{"compound": "SiGe", "space_group": "P-6m2", "system": "(0001) surface, 12.9 Å film, hydrogen-capped", "experiment": "Si0.5Ge0.5 (alloy, amorphous): optical gap 1.45 eV (film, hydrogenated a-Si,Ge:H, about 50 at.% Ge, glow discharge, Tauc plot)", "method": "HSE06@PBE", "theoretical E_g [eV]": 1.26}
{"compound": "perovskite calcium stannate", "system": "substitutional Se impurity at the O site (Se_O) (next to 2 Ca and 2 Sn), site fraction 1/24", "method": "r2SCAN+D3(BJ)", "energy of substitution [eV]": 5.07}
{"compound": "tellurium disulfide (TeS2)", "space_group": "C2", "system": "free-standing 2D crystal, 1L nanosheet", "method": "HSE06+D3", "theoretical E_g [eV]": 2.67}
{"compound": "Ga2MnWO8", "space_group": "Cmmm", "system": "(010) surface plane, 10.0 Å thick film", "method": "r2SCAN+rVV10", "ionization energy [eV]": 7.35}
{"compound": "SrPt2GaAl", "space_group": "I-4m2", "system": "(100) surface plane, 4.2 Å thick film", "method": "r2SCAN", "avg. NN distance r_NN [angstrom]": 2.575, "vertical distance between the film's topmost and bottommost nuclei [angstrom]": 2.127, "minimum distance between any two atoms [angstrom]": 2.418}
{"compound": "Ca3Mg2Au3", "space_group": "P63/mcm", "system": "neutral Au-on-Mg antisite, 32-atom cell", "method": "r2SCAN", "mean outward NN displacement Δr around the defect [angstrom]": 0.081, "maximum displacement of a host atom from its unrelaxed position [angstrom]": 0.148}
{"compound": "PtAu3", "system": "(11-20) thin film, approx. thickness: 7 Å, orientation: {110} (parent cubic basis)", "method": "r2SCAN", "remark": "doubtful", "electronic DOS in a window of about ±0.2 eV centered on the Fermi energy [states/eV per atom]": 0.457}
{"compound": "KCuZrSe3", "space_group": "Cmcm", "experiment": "a = 3.874, b = 14.506, c = 10.159 Å (single crystal, 113 K, single-crystal X-ray diffraction, on the paper's own axes)", "method": "r2SCAN", "cell length a [angstrom]": 3.899, "cell length b [angstrom]": 14.68, "lattice constant c [angstrom]": 10.21}
{"compound": "delafossite LaCuO2", "space_group": "R-3m", "system": "substitutional Eu impurity at the La site (Eu_La), site fraction 1/8", "method": "HSE06", "theoretical HOMO-LUMO gap [eV]": 2.392, "total magnetic moment per cell [μ_B]": 6, "maximum spin magnetic moment on a single atom [μ_B]": 5.999}
{"compound": "CdAt2", "space_group": "R-3m", "system": "neutral At on the Cd site (At_Cd) (site 1 of 2), simulation box of 24 atoms", "method": "r2SCAN+D3(BJ)", "mean outward NN displacement Δr around the defect [angstrom]": 0.288, "maximum displacement of a host atom from its unrelaxed position [angstrom]": 0.289}
{"compound": "Mg5Rh6Cu", "space_group": "Immm", "method": "HSE06", "remark": "doubtful: it includes the strain energy of another functional's geometry", "formation enthalpy [eV/atom]": -0.48}
{"compound": "Ruddlesden-Popper barium orthostannate", "system": "substitutional P impurity at the O site (P_O) (next to 2 Sn), site fraction 1/20", "method": "HSE06", "theoretical widest DOS gap near the Fermi level E_F [eV]": 1.504, "theoretical HOMO-LUMO gap [eV]": 1.378, "total magnetic moment per cell [μ_B]": 1, "maximum spin magnetic moment on a single atom [μ_B]": 0.472}
{"compound": "BaSrZnSeO6", "space_group": "F-43m", "method": "BEEF-vdW", "volume [A^3/atom]": 12.8}
{"compound": "Ba4TiRu3O12", "space_group": "R-3m", "method": "HSE06", "maximum spin magnetic moment on a single atom [μ_B]": 1.263}
{"compound": "Pd2B", "space_group": "Pnnm", "system": "(110) surface plane, 10.4 Å thick film", "method": "HSE06", "electronic DOS in a window of about ±0.2 eV centered on the Fermi energy [states/eV per atom]": 0.218}
{"compound": "Ga6N3As2Sb", "space_group": "Cm", "system": "Ge substituting for Ga (site 4 of 6), 1 in 18", "method": "r2SCAN", "energy of substitution [eV]": 0.60}
{"compound": "YSc4In3N8", "space_group": "C2/m", "system": "substitutional P impurity at the N site (P_N) (next to 2 In, 2 Sc and 2 Y), site fraction 1/16", "method": "SevenNet-0 (machine-learned potential)", "energy of substitution [eV]": 2.75}
{"compound": "Nb5WC3N3", "space_group": "P3m1", "system": "neutral N monovacancy (V_N) (site 1 of 3), simulation box of 48 atoms", "method": "optB88-vdW", "electronic DOS in a window of about ±0.4 eV centered on the Fermi energy [states/eV per atom]": 0.379}
{"compound": "FrBe2BO3F2", "space_group": "R32", "system": "neutral Fr monovacancy (V_Fr), simulation box of 36 atoms", "method": "BEEF-vdW", "total magnetic moment per cell [μ_B]": 1, "maximum spin magnetic moment on a single atom [μ_B]": 0.072}
{"compound": "Sr2Pt3NiAl4", "space_group": "C222", "system": "substitutional K impurity at the Sr site (K_Sr), site fraction 1/6", "method": "r2SCAN", "energy of substitution [eV]": 1.85}
{"compound": "Heusler LiNi2Ge", "system": "substitutional Co impurity at the Ni site (Co_Ni), site fraction 1/16", "method": "HSE06", "energy of substitution [eV]": 0.92}
{"compound": "Ca4Pd3Sb8", "space_group": "P-4m2", "system": "substitutional Cd impurity at the Pd site (Cd_Pd) (site 2 of 3), site fraction 1/6", "method": "mBEEF", "electronic DOS in a window of about ±0.4 eV centered on the Fermi energy [states/eV per atom]": 0.603}
{"compound": "CeH2P2O6", "space_group": "P-3m1", "system": "free-standing 2D crystal, 2-layer", "method": "r2SCAN+D4", "ionization energy [eV]": 7.02}
{"compound": "C15 TiCo2", "system": "substitutional Au impurity at the Co site (Au_Co), site fraction 1/16", "method": "PBEsol", "energy of substitution [eV]": 0.99}
{"compound": "Pt5S4Se5Te", "space_group": "P3m1", "system": "neutral S on the Se site (S_Se) (site 4 of 5), 45-atom supercell, elemental reference states", "method": "HSE06+D3(BJ)", "remark": "doubtful: it includes the strain energy of another functional's geometry", "defect formation enthalpy ΔH_f [eV]": -0.01}
{"compound": "ScPtAgZn", "space_group": "F-43m", "system": "(110) surface plane, 6.8 Å thick film", "method": "r2SCAN+rVV10+SOC", "electronic DOS in a window of about ±0.2 eV centered on the Fermi energy [states/eV per atom]": 0.556}
{"compound": "Y2Ge3N4O3", "space_group": "P-421m", "method": "MACE-MPA-0 (machine-learned potential)", "Voigt–Reuss–Hill shear modulus [GPa]": 65.35, "Hill-averaged Young's modulus [GPa]": 168.8, "C11 [GPa]": 227.2, "C12 [GPa]": 114.6, "C13 [GPa]": 76.73, "C33 [GPa]": 229.0}
{"compound": "AuNiSb", "space_group": "F-43m", "system": "(110) surface plane, 6.4 Å thick film", "method": "HISS+SOC", "remark": "doubtful: it includes the strain energy of another functional's geometry", "surface energy per unit area [J m⁻²]": 0.98}
{"compound": "MgNbPd6", "space_group": "P4/mmm", "system": "substitutional Ti impurity at the Nb site (Ti_Nb), site fraction 1/4", "method": "PBEsol", "electronic DOS in a window of about ±0.4 eV centered on the Fermi energy [states/eV per atom]": 0.607}
{"compound": "LaYNiCu", "space_group": "F-43m", "system": "(110) surface plane, 9.8 Å thick film", "method": "PBEsol", "surface energy per unit area [J m⁻²]": 0.87}
{"compound": "SnBiSe3", "space_group": "P21/m", "method": "LDA", "electronic DOS in a window of about ±0.2 eV centered on the Fermi energy [states/eV per atom]": 0.388}
{"compound": "MgRhPdZn", "space_group": "F-43m", "system": "substitutional Ca impurity at the Mg site (Ca_Mg), site fraction 1/8", "method": "rev-vdW-DF2", "remark": "doubtful: it includes the strain energy of another functional's geometry", "energy of substitution [eV]": 0.40}